## Zr<sub>3</sub>AlC (Pm-3m, cubic), -0.5% (001) biaxial strain
r2SCAN results
density ρ: 5.670 g/cc
average nearest-neighbor distance ⟨d<sub>NN</sub>⟩: 2.438 Å
shortest bond length from Zr to its first coordination sphere: 2.248 Å
longest Zr–X distance (X = first-shell neighbor): 2.265 Å
strain perpendicular to the (001) plane: 0.243 %

## CsNa2TaSe4 (I-42m)
PBEsol results
density ρ: 4.333 g/cc
average nearest-neighbor distance ⟨d<sub>NN</sub>⟩: 2.682 Å
a-axis lattice constant: 7.559 Å
cell parameter along the c axis: 9.065 Å
mean bond length between the Ta site and its 4 nearest neighbours: 2.400 Å

## TiMnCo<sub>4</sub> (F-43m, cubic), +1.5% (001) biaxial strain
PBEsol results
density ρ: 7.937 g/cc
average nearest-neighbor distance ⟨d<sub>NN</sub>⟩: 2.432 Å
shortest bond length from Co to its first coordination sphere: 2.305 Å
longest Co–X distance (X = first-shell neighbor): 2.349 Å
strain perpendicular to the (001) plane: -1.361 %

## Ti4Mn3Ru (Pmmm)
r2SCAN results
remark: doubtful
density ρ: 6.739 g/cc
average nearest-neighbor distance ⟨d<sub>NN</sub>⟩: 2.618 Å
a-axis lattice constant: 3.048 Å
length of lattice vector b: 4.287 Å
cell parameter along the c axis: 8.624 Å
average distance from the Ti site to the atoms in its nearest-neighbour shell: 2.782 Å

## La2Sb2Te3 (R-3m)
r2SCAN+rVV10 results
density ρ: 6.552 g/cc
average nearest-neighbor distance ⟨d<sub>NN</sub>⟩: 3.153 Å
a-axis lattice constant: 4.075 Å
cell parameter along the c axis: 47.80 Å
mean bond length between the La site and its 3 nearest neighbours: 3.184 Å

## LiLa<sub>2</sub>AgO<sub>2</sub>Se<sub>2</sub> (P-4m2, tetragonal)
HSE06 results
density ρ: 6.202 g/cc
average nearest-neighbor distance ⟨d<sub>NN</sub>⟩: 2.523 Å
a-axis lattice constant: 4.106 Å
cell parameter along the c axis: 9.251 Å
mean bond length between the Se site and its 4 nearest neighbours: 2.668 Å

## As<sub>2</sub>S<sub>3</sub>O<sub>2</sub> (C2/c, monoclinic)
r2SCAN+D3(BJ) results
density ρ: 3.401 g/cc
average nearest-neighbor distance ⟨d<sub>NN</sub>⟩: 1.820 Å
a-axis lattice constant: 20.01 Å
length of lattice vector b: 4.868 Å
cell parameter along the c axis: 5.600 Å
conventional unit-cell parameter β: 95.48 °

## TaNbW2Se6Te2 (P3m1)
r2SCAN+rVV10 results
density ρ: 8.388 g/cc
average nearest-neighbor distance ⟨d<sub>NN</sub>⟩: 2.604 Å
a-axis lattice constant: 3.469 Å
cell parameter along the c axis: 52.05 Å
mean bond length between the W site and its 6 nearest neighbours: 2.562 Å

## Ba<sub>6</sub>ScPbO<sub>2</sub> (P4/mmm, tetragonal), P4/mmm atomic arrangement with 33% mixed pairs
r2SCAN results
density ρ: 5.326 g/cc
average nearest-neighbor distance ⟨d<sub>NN</sub>⟩: 2.987 Å

## BaHf<sub>4</sub>O<sub>9</sub> (Pmmn, orthorhombic)
r2SCAN results
density ρ: 7.935 g/cc
average nearest-neighbor distance ⟨d<sub>NN</sub>⟩: 2.045 Å
a-axis lattice constant: 3.965 Å
length of lattice vector b: 15.70 Å
cell parameter along the c axis: 6.691 Å
mean bond length between the Hf site and its 6 nearest neighbours: 2.088 Å

## In<sub>3</sub>GaAl<sub>2</sub>As<sub>6</sub> (C222, orthorhombic)
r2SCAN results
density ρ: 4.980 g/cc
average nearest-neighbor distance ⟨d<sub>NN</sub>⟩: 2.514 Å
a-axis lattice constant: 5.876 Å
length of lattice vector b: 17.63 Å
cell parameter along the c axis: 5.908 Å
mean bond length between the As site and its 4 nearest neighbours: 2.551 Å

## BiInF6 (P3)
r2SCAN results
density ρ: 5.516 g/cc
average nearest-neighbor distance ⟨d<sub>NN</sub>⟩: 2.129 Å
a-axis lattice constant: 5.414 Å
cell parameter along the c axis: 15.57 Å

## CuGaC4N4 (P-43m)
HSE06 results
density ρ: 1.951 g/cc
average nearest-neighbor distance ⟨d<sub>NN</sub>⟩: 1.316 Å
a-axis lattice constant: 5.867 Å
mean bond length between the Ga site and its 4 nearest neighbours: 1.957 Å
experiment: a = 5.729 Å (X-ray powder diffraction)

## Cs<sub>2</sub>Ag<sub>2</sub>NiPdSe<sub>4</sub> (Pmm2, orthorhombic)
r2SCAN results
density ρ: 5.556 g/cc
average nearest-neighbor distance ⟨d<sub>NN</sub>⟩: 2.710 Å
a-axis lattice constant: 3.647 Å
length of lattice vector b: 8.043 Å
cell parameter along the c axis: 9.807 Å
average distance from the Ag site to the atoms in its nearest-neighbour shell: 3.304 Å

## SbGaO<sub>2</sub>S (P4mm, tetragonal)
PBEsol results
density ρ: 5.540 g/cc
average nearest-neighbor distance ⟨d<sub>NN</sub>⟩: 2.097 Å
a-axis lattice constant: 3.722 Å
cell parameter along the c axis: 5.530 Å
mean bond length between the Sb site and its 4 nearest neighbours: 2.276 Å

## VTe<sub>2</sub> (P6<sub>3</sub>mc, hexagonal)
r2SCAN+rVV10 results
density ρ: 6.420 g/cc
average nearest-neighbor distance ⟨d<sub>NN</sub>⟩: 2.718 Å
a-axis lattice constant: 3.679 Å
cell parameter along the c axis: 13.51 Å
mean bond length between the V site and its 6 nearest neighbours: 2.718 Å

## MnTiCl<sub>6</sub> (R-3, rhombohedral)
r2SCAN results
density ρ: 2.893 g/cc
average nearest-neighbor distance ⟨d<sub>NN</sub>⟩: 2.374 Å
a-axis lattice constant: 6.133 Å
cell parameter along the c axis: 16.68 Å
mean bond length between the Cl site and its 2 nearest neighbours: 2.435 Å

## BaMn<sub>2</sub>Ge<sub>2</sub> (I4/mmm, tetragonal), collinear AFM, moments changing sign from one (110) plane to the next
PBEsol results
density ρ: 6.416 g/cc
average nearest-neighbor distance ⟨d<sub>NN</sub>⟩: 2.617 Å

## AlTaO<sub>4</sub> (P2<sub>1</sub>/c, monoclinic)
r2SCAN results
density ρ: 7.454 g/cc
average nearest-neighbor distance ⟨d<sub>NN</sub>⟩: 1.890 Å
a-axis lattice constant: 6.980 Å
length of lattice vector b: 4.885 Å
cell parameter along the c axis: 7.229 Å
conventional unit-cell parameter β: 100.5 °
experiment: AlTaO4 (alumotantite, Pbcn): density = 7.47 g/cm³

## Pb<sub>2</sub>ZnTcO<sub>6</sub> (I4/m, tetragonal)
r2SCAN results
density ρ: 8.962 g/cc
average nearest-neighbor distance ⟨d<sub>NN</sub>⟩: 2.063 Å
a-axis lattice constant: 5.535 Å
cell parameter along the c axis: 8.149 Å
mean bond length between the Tc site and its 6 nearest neighbours: 1.914 Å

## UO<sub>2</sub>H<sub>2</sub> (R-3m, rhombohedral)
r2SCAN+D3(BJ) results
density ρ: 6.111 g/cc
average nearest-neighbor distance ⟨d<sub>NN</sub>⟩: 1.957 Å
a-axis lattice constant: 3.938 Å
cell parameter along the c axis: 16.52 Å
mean bond length between the H site and its 6 nearest neighbours: 2.273 Å

## NbRhCu<sub>2</sub>Ni<sub>2</sub> (Imm2, orthorhombic)
r2SCAN results
density ρ: 9.905 g/cc
average nearest-neighbor distance ⟨d<sub>NN</sub>⟩: 2.470 Å
a-axis lattice constant: 4.689 Å
length of lattice vector b: 4.732 Å
cell parameter along the c axis: 6.653 Å
mean bond length between the Nb site and its 16 nearest neighbours: 2.792 Å

## InZnI<sub>3</sub> (C2/m, monoclinic)
r2SCAN+rVV10 results
density ρ: 4.876 g/cc
average nearest-neighbor distance ⟨d<sub>NN</sub>⟩: 2.736 Å
a-axis lattice constant: 13.01 Å
length of lattice vector b: 10.44 Å
cell parameter along the c axis: 5.625 Å
conventional unit-cell parameter β: 90.26 °

## Mn2Fe3GaS8 (R-3m)
PBEsol results
density ρ: 4.545 g/cc
average nearest-neighbor distance ⟨d<sub>NN</sub>⟩: 2.263 Å
a-axis lattice constant: 6.711 Å
cell parameter along the c axis: 16.96 Å
mean bond length between the Fe site and its 6 nearest neighbours: 2.250 Å

## Pd6Mg2B (Fm-3m)
r2SCAN results
density ρ: 8.854 g/cc
average nearest-neighbor distance ⟨d<sub>NN</sub>⟩: 2.241 Å
a-axis lattice constant: 8.060 Å
mean bond length between the Mg site and its 12 nearest neighbours: 2.850 Å

## Co<sub>2</sub>Pd<sub>3</sub>Mn<sub>4</sub> (C2/m, monoclinic)
PBEsol results
density ρ: 9.352 g/cc
average nearest-neighbor distance ⟨d<sub>NN</sub>⟩: 2.445 Å
a-axis lattice constant: 10.72 Å
length of lattice vector b: 3.800 Å
cell parameter along the c axis: 5.936 Å
conventional unit-cell parameter β: 105.3 °

## Rh<sub>3</sub>Co<sub>4</sub>Ag (Cm, monoclinic)
PBEsol results
density ρ: 10.82 g/cc
average nearest-neighbor distance ⟨d<sub>NN</sub>⟩: 2.480 Å
a-axis lattice constant: 9.689 Å
length of lattice vector b: 2.643 Å
cell parameter along the c axis: 8.930 Å
conventional unit-cell parameter β: 118.9 °

## CaS<sub>2</sub> (Pa-3, cubic)
r2SCAN+D3(BJ) results
density ρ: 2.404 g/cc
average nearest-neighbor distance ⟨d<sub>NN</sub>⟩: 2.338 Å
a-axis lattice constant: 6.603 Å
shortest Ca nearest-neighbor distance: 2.829 Å

## TiZrCr (Imma, orthorhombic)
r2SCAN results
density ρ: 6.274 g/cc
average nearest-neighbor distance ⟨d<sub>NN</sub>⟩: 2.667 Å
a-axis lattice constant: 4.908 Å
length of lattice vector b: 5.696 Å
cell parameter along the c axis: 7.236 Å
mean bond length between the Zr site and its 16 nearest neighbours: 3.111 Å

## Sb2TeO6 (Aea2)
r2SCAN results
density ρ: 6.360 g/cc
cell parameter along the c axis: 5.397 Å
mean bond length between the Sb site and its 6 nearest neighbours: 2.351 Å

## Mn<sub>3</sub>Ni<sub>7</sub> (C2/m, monoclinic)
r2SCAN results
remark: not the ground state
density ρ: 8.389 g/cc
average nearest-neighbor distance ⟨d<sub>NN</sub>⟩: 2.480 Å
a-axis lattice constant: 12.92 Å
length of lattice vector b: 3.604 Å
cell parameter along the c axis: 5.022 Å
conventional unit-cell parameter β: 103.0 °

## HfSe<sub>2</sub> (R-3m, rhombohedral)
r2SCAN+D3(BJ) results
density ρ: 7.248 g/cc
average nearest-neighbor distance ⟨d<sub>NN</sub>⟩: 2.663 Å
a-axis lattice constant: 3.746 Å
cell parameter along the c axis: 19.03 Å
mean bond length between the Hf site and its 6 nearest neighbours: 2.663 Å
experiment: HfSe2 (P-3m1): density = 7.46 g/cm³